## ordered BaSi1.5Ge0.5 (space group Imm2, orthorhombic)
optB88-vdW results
average DOS within approximately ±0.2 eV of the Fermi level: 0.326 states/eV per atom

## LiNb2O5 (space group Pmmn, orthorhombic)
HSEsol results
calculated band gap: 0.00 eV

## Zr3Nb2WN6 (space group Cmmm)
PET-OMat-S (machine-learned potential) results
remark: without LO-TO splitting
highest-frequency Γ mode without LO–TO splitting: 538 cm⁻¹

## MnFeO3 (space group R3c, rhombohedral)
GGA-PBE results
net magnetic moment μ: 1.52 μB/atom

## ordered AlP0.25As0.75 (space group Cm, monoclinic)
SevenNet-0 (machine-learned potential) results
lowest zone-centre optic mode frequency (negative when imaginary): 90.53 cm⁻¹

## Cr3Ta3C4 (space group P-3m1, trigonal), external pressure of 5 GPa
LAK results
net magnetic moment μ: 0.60 μB/atom

## NiAlF5 (space group C2/m, monoclinic), biaxial ε_∥ = +0.8%, (001) plane
CHGNet 0.3.0 (machine-learned potential) results
atomic volume: 11.9 Å³ per atom

## cubic PbHfO3 (space group Pm-3m), at 5 GPa
SevenNet-l3i5 (machine-learned potential) results
longitudinal sound speed in the polycrystalline material: 5.423 km s⁻¹
transverse acoustic velocity v_T in polycrystalline form: 2.914 km s⁻¹
θ_D from elastic constants: 402.4 K

## ScInAl4N6 (space group Cm, monoclinic), biaxial ε_∥ = -1.5%, (001) plane
GGA-PBE results
cell length a: 5.576 Å
lattice parameter b: 9.699 Å
cell length c: 5.212 Å
theoretical density: 4.144 g/cm^3
mean nearest-neighbor separation: 1.928 Å
minimum first-shell distance around N: 1.883 Å

## CdAg (space group Pm-3m), on the lattice of MgAg
r2SCAN+rVV10 results
bulk modulus K: 118 GPa

## FeCoNi (space group P3m1), +1.5% biaxial strain in the (0001) plane
GGA-PBEsol results
net magnetic moment μ: 1.65 μB/atom
measured: unstrained Fe0.333Co0.333Ni0.333 (alloy, Fm-3m): saturation moment per atom = 1.702 μB (5 K, SQUID magnetometry)

## PbFCl (space group P63/mmc, hexagonal), uniaxial strain ε = +0.5% along [0001]
SCAN results
directionally averaged hole effective mass (harmonic mean): 0.880 m_0
E_strain: -0.054 meV/atom
σ (uniaxial, tension positive): 0.162 GPa

## Pd3Co3Si2 (space group Pmmm)
GGA-PBE results
average DOS within approximately ±0.2 eV of the Fermi level: 0.903 states/eV per atom
DOS spin polarization near E_F: -69.62 %
maximum site-projected spin moment: 1.399 μB

## Pd6MnO8 (space group Fm-3m)
PET-OMat-S (machine-learned potential) results
lowest zone-centre optic mode frequency (negative when imaginary): -254.4 cm⁻¹

## Pt2Ni2SiGe3 (space group Pm, monoclinic), biaxial ε_∥ = +2%, (001) plane
GGA-PBEsol results
atomic volume: 14.6 Å³ per atom

## GeSi11 (space group Cm, monoclinic), biaxial ε_∥ = -0.8%, (001) plane
MACE-MPA-0 (machine-learned potential) results
E_strain: 1.340 meV/atom
average in-plane normal stress (+ tensile, − compressive): -1.298 GPa

## Al2GaP3 (space group Cc, monoclinic), biaxial ε_∥ = +3%, (001) plane
rev-vdW-DF2 results
calculated band gap: 1.42 eV

## Sn3GeSi2N8 (space group Pm, monoclinic), biaxial ε_∥ = -1%, (001) plane
PET-MAD-S 1.6 (machine-learned potential) results
E_strain: 2.168 meV/atom
average in-plane normal stress (+ tensile, − compressive): -2.573 GPa

## Ir3Al (space group Pm-3m)
MS2 results
average DOS within approximately ±0.2 eV of the Fermi level: 1.019 states/eV per atom
mean carrier speed at the Fermi energy: 3.376 10⁵ m/s

## TaNb2C3 (space group Cm, monoclinic)
r2SCAN meta-GGA results
average nearest-neighbor distance at the 6-coordinate C site: 2.272 Å

## NbMoS4, sheet, +2% uniaxial strain in its plane, at right angles to a shortest lattice vector
GGA-PBEsol results
vacuum work function: 6.06 eV

## HfV (space group P-6m2, hexagonal)
GGA-PBE results
average DOS within approximately ±0.2 eV of the Fermi level: 1.389 states/eV per atom
mean carrier speed at the Fermi energy: 2.229 10⁵ m/s
DOS spin polarization near E_F: 53.29 %
maximum site-projected spin moment: 1.099 μB

## PdSe (space group P42/m, tetragonal)
r2SCAN meta-GGA results
calculated band gap: 0.00 eV
measured: band gap = 0.2 eV (thermal gap)

## AuCuSn8 (space group C222, orthorhombic), uniaxial strain ε = +1% along [010]
GGA-PBE results
remark: doubtful: the k-mesh, or the interpolation on it, may be too coarse
average transverse strain: -0.451 %